wurtz-stannite Ag2CdSiS4: theory against experiment

Band gap: calculated: DFT (PBEsol) 1.04 eV; HSE06 hybrid DFT 2.21 eV; r2SCAN meta-GGA 1.52 eV; PBE0 2.93 eV; sX-LDA 1.88 eV; LAK 1.84 eV; v2-sregTM 1.28 eV; GLLB-SC 2.39 eV; r2SCANh 2.18 eV; HSE06 with spin-orbit coupling 2.20 eV; PBEsol+D3 1.28 eV; GW (G0W0@r2SCAN) 2.38 eV; evGW0 2.56 eV; DFT-LDA 0.88 eV | expt.: 2.56 eV (powder, diffuse reflectance)